Formula & Space group & lab value & Theory & Result \\
\hline
Ca4Al2Si2O11 & C2 & - & r²SCAN shifted to the HSE06 gap & long-wavelength refractive index 1.75; high-frequency dielectric constant ε∞ 3.08; index of refraction at 589 nm 1.77; long-wavelength birefringence 0.021; 589 nm birefringence 0.021; Vd 64 \\
Bi4InTe7 & P-3m1 & - & r²SCAN+rVV10 & reflectivity at 450 nm 72 %; reflectivity at 550 nm 64 %; reflectivity at 633 nm 58 %; reflectivity at 650 nm 57 % \\
CdCoSnO4 & Imma & - & r²SCAN+U & conduction-band effective mass along b 0.25 m₀; electron effective mass along the c axis 0.26 m₀; electron effective mass me* along the a direction 0.27 m₀ \\
RbLuS2 & R-3m & - & r²SCAN+rVV10 & mean Bader basin volume V_Bader of Rb 26.4 Å³; mean Bader basin volume V_Bader of Lu 13.9 Å³; mean Bader basin volume V_Bader of S 31.2 Å³ \\
Y2AuAl & Amm2 & - & DFT-r2SCAN & ρ × λ (worst axis) 39.0 ×10⁻¹⁶ Ω m² \\
pyrite-type RhTe2 & - & - & DFT-r2SCAN & unscreened Drude plasma frequency ħω_p 4.01 eV; position of the lowest plasmon resonance 5.97 eV; solar absorptance of an opaque sample 51 %; T_lum (film thickness 10 nm) 22 %; interband ε2 averaged over 800–2500 nm 17 \\
fcc Nd & - & Nd (P63/mmc): volume = 34.18 Å³/atom (diffraction) & DFT-r2SCAN & volume 35.5 Å^3/atom \\
AgNb4O9(AsO4) & Cmcm & - & r²SCAN shifted to the HSE06 gap & na(589 nm) 2.01; n (E ∥ b, λ = 589 nm) 2.16; index of refraction for c-polarized light (589 nm) 2.18 \\
C14H20O3 & P-1 & - & r²SCAN+rVV10 & energy separation between the two highest valence bands 0.03 eV \\
C17H16N4S & P-1 & - & r²SCAN+rVV10 & effective electron mass along a direction 5° from [010] 1.6 m₀; electron m* at 28° relative to [1−11] 5.9 m₀; electron effective mass me* at 16° from the (001) normal 25 m₀ \\
K2Mn2(SO4)3 & P2_13 & - & r²SCAN+U & highest spin moment in any atom-centred sphere 4.31 μB; average spin splitting in the highest 1 eV of occupied states 0.002 eV; average spin splitting in the lowest 1 eV of unoccupied states 0.003 eV \\
Sc3Pt4In & Pmma & - & DFT-r2SCAN & colour parameter L* 74; a* (CIELAB colour) 11; b* (CIELAB color) 24; C* (CIELAB color) 26 \\